First-principles data

Task: estimate the r2SCAN+D4 result for AlN (at 9 GPa).
Answer: CBM effective mass 0.33 m_e

Q: What does GGA-PBEsol give for CdTa2O6 (space group No. 136)?
A: The mh* (harmonic average over directions) is 1.979 m_e.

Q: What does B3LYP give for Na2VNbO6 (space group No. 225)?
A: The theoretical energy gap is 2.1 eV.

Task: estimate the GGA-PBEsol result for w-BN.
Answer: cell volume per atom 6 Å³ per atom
In the lab, BN (F-43m) shows a volume of 5.91 Å³/atom (diffraction).

Task: estimate the GGA-PBEsol result for Fe2CoNi (space group No. 123) (-2% biaxial strain in the (001) plane).
Answer: density of states within about 0.2 eV of the Fermi energy 1.235 states/eV per atom, ⟨vF⟩ 2.322 10⁵ m/s, spin polarization near the Fermi level -75.08 %, largest on-site spin moment 2.681 Bohr magnetons, ΔE vs. the undeformed cell 2.896 meV/atom and mean biaxial stress (tension positive) -1.647 GPa

Q: What does GGA-PBE give for Tb5Fe2Zn2In2 (space group No. 55)?
A: The cell volume per atom is 23 Å³ per atom.

Q: What does GGA-PBE give for B2 PtMn (remark: not the ground state)?
A: The net spin moment is 2.2 Bohr magnetons per atom.

Q: What does HSE06@PBE give for In2AlAs3 (space group No. 44) (on the lattice of In2AlP3)?
A: The theoretical minimum direct band gap is 1.741 eV.

Q: What does GGA-PBE give for Ba2PbSnO6 (space group No. 87) (at 6 GPa)?
A: The cell volume per atom is 15 Å³ per atom.

Task: estimate the GGA-PBEsol result for a sheet of Sc2PCl2I.
Answer: theoretical energy gap 0.9 eV

Q: What does r²SCAN give for LuSiGeNbO8 (space group I-4m2) (at 8 GPa)?
A: The lowest optical-branch frequency at the BZ center (negative for an imaginary mode) is 63.67 cm^-1, the mean high-frequency relative permittivity is 4.306, the n_avg (long-wavelength limit, mean over directions) is 2.075 and the extraordinary minus ordinary refractive index is 0.074.

Q: What does LDA give for GaAlAs2 (space group No. 26)?
A: The mh* (harmonic average over directions) is 0.168 m_e.

Q: What does LDA give for ZrTiSn2 (space group Pmn21) (-0.75% biaxial strain in the (010) plane)?
A: The theoretical energy gap is 0.0 eV.

Q: What does GGA-PBEsol give for cubic elpasolite Cs2NaFeF6?
A: The cell volume per atom is 16 Å³ per atom.
Experimentally, it has a volume of 16.68 Å³/atom (diffraction).

Task: estimate the GGA-PBE result for tetragonal BaTiO3 (space group No. 99) (at 7.5 GPa).
Answer: cell volume per atom 13 Å³ per atom
Measurements on BaTiO3 (P4mm) at ambient pressure find a volume of 12.86 Å³/atom (diffraction).

Q: What does LDA (VWN) give for BiP (space group No. 216)?
A: The density of states within about 0.2 eV of the Fermi energy is 0.461 states/eV per atom.

Q: What does GGA-PBEsol give for KLaTa2O6 (space group P4/mmm)?
A: The heat of formation is -2.9 eV/atom.

Task: estimate the r²SCAN result for GeSiO4 (space group No. 3) (-1.5% uniaxial strain along [001], other dimensions held).
Answer: mean nearest-neighbour distance 1.651 Å, shortest O nearest-neighbour distance 1.615 Å and largest O–ligand distance in the first coordination shell 1.742 Å

Q: What does GGA-PBEsol give for MgZn2Te3 (space group Pmm2) (remark: doubtful: it includes the strain energy of another functional's geometry)?
A: The heat of formation is -0.5 eV/atom.

Task: estimate the GGA-PBE result for BiFe2AlO6 (space group No. 146) (-1.5% biaxial strain in the (0001) plane).
Answer: CBM effective mass 1.75 m_e

Q: What does optB86b-vdW give for Ag3As (space group No. 25) (+1% biaxial strain in the (001) plane)?
A: The cell volume per atom is 18 Å³ per atom.

Q: What does PBE+D3 give for MgZnO2 (space group P3m1)?
A: The relative total energy (Pm phase taken as zero) is -1.83 meV/atom.

Q: What does HSE06@PBE give for Cs2PbSnBr6 (space group No. 225) (+1.6% uniaxial strain along [001], other dimensions held)?
A: The theoretical energy gap is 1.5 eV.

Task: estimate the MACE-MPA-0 (machine-learned potential) result for IrPt2CuAl2 (space group No. 115) (remark: without LO-TO splitting).
Answer: highest optical phonon frequency at Γ 303 cm^-1

Task: estimate the EAM (force field) result for Fe4CoPdNi2 (space group P4/mmm) (remark: doubtful: it relaxed to a cell whose proportions differ from the given one's by over 8%).
Answer: G_Hill 54.21 GPa, Young's modulus (Voigt–Reuss–Hill average) 146.0 GPa, C11 269.5 GPa, C12 58.14 GPa, C13 147.4 GPa and C33 185.2 GPa

Task: estimate the vdW-DF result for a 2D sheet of GeBi2Te4 (on the lattice of MnBi2Te4).
Answer: CBM depth below vacuum 4.0 eV

Task: estimate the MACE-MPA-0 (machine-learned potential) result for Sc3Ga2N5 (space group No. 71).
Answer: heat of formation -1.2 eV/atom

Task: estimate the WC result for Sr2HfSiO6 (space group No. 225) (remark: doubtful).
Answer: mh* (harmonic average over directions) 1.146 m_e

Task: estimate the PET-MAD-S 1.6+D3(BJ) (machine-learned potential) result for KSbS2 (space group No. 166) (on the lattice of KYS2).
Answer: bulk modulus B 44 GPa

Q: What does PET-OMAD-S (machine-learned potential) give for InGa3Sb4 (space group No. 25) (+5.4% shear strain between [001] and [100])?
A: The ΔE vs. the undeformed cell is 8.641 meV/atom and the σ_shear is 1.689 GPa.

Task: estimate the GW (G0W0@PBE) result for Si7Ge (space group No. 215) (-1.2% biaxial strain in the (001) plane).
Answer: theoretical energy gap 0.8 eV

Task: estimate the PET-OMAD-S (machine-learned potential) result for Ga3Sb2P5 (space group No. 160).
Answer: lowest optical-branch frequency at the BZ center (negative for an imaginary mode) 32.93 cm^-1